Calculated properties

Compound & Space group & Method & Remark & Bulk modulus [GPa] & lab value \\
\hline
trigonal Mg$_{4}$Pb & No. 164 & GGA-PBEsol & - & 40 & - \\
L12 TiAl$_{3}$ & - & DFT-LDA & - & 118 & TiAl3 (tI8, I4/mmm): bulk modulus = 105.6 GPa (polycrystal, average of single-crystal constants) \\
trigonal CoAs$_{2}$O$_{6}$ & No. 162 & r²SCAN & - & 173 & - \\
AlB2-type CrB$_{2}$ & - & r2SCAN+rVV10 & doubtful & 253 & bulk modulus = 230 GPa (powder, high-pressure X-ray diffraction) \\
Pb5Se4Te & I4/m & SOGGA & - & 53 & - \\
tetragonal MoIrRh$_{3}$Ni$_{3}$ & No. 115 & MACE-MPA-0 (machine-learned potential) & - & 252 & - \\
trigonal Sn$_{3}$Zn$_{2}$CdSe$_{3}$Te$_{3}$ & No. 157 & PET-MAD-S 1.6 (machine-learned potential) & - & 39 & - \\
hexagonal Ti$_{6}$CoGa$_{2}$ & No. 189 & MACE-MPA-0 (machine-learned potential) & - & 111 & - \\
orthorhombic Cu$_{2}$BiSbS$_{2}$Cl$_{4}$ & No. 38 & PET-MAD-S 1.6 (machine-learned potential) & - & 40 & - \\
tetragonal ordered NiMoSi$_{1.5}$Ge$_{0.5}$ & No. 99 & PET-OMat-S (machine-learned potential) & - & 168 & - \\
tetragonal Cs$_{2}$AgCuBr$_{6}$ & No. 139 & PET-MAD-S 1.6+D3(BJ) (machine-learned potential) & - & 21 & - \\
tetragonal Co$_{2}$Ag & No. 139 & GGA-PBEsol & - & 169 & - \\
tetragonal MgAg$_{2}$HfSe$_{4}$ & No. 82 & r²SCAN & - & 50 & - \\
trigonal Ba$_{3}$Nb$_{2}$TiO$_{9}$ & No. 164 & r²SCAN & - & 180 & - \\
La2AlSi2 & Immm & HSE & - & 76 & - \\
hexagonal Ni$_{6}$ZnGe & No. 187 & MACE-MPA-0 (machine-learned potential) & - & 170 & - \\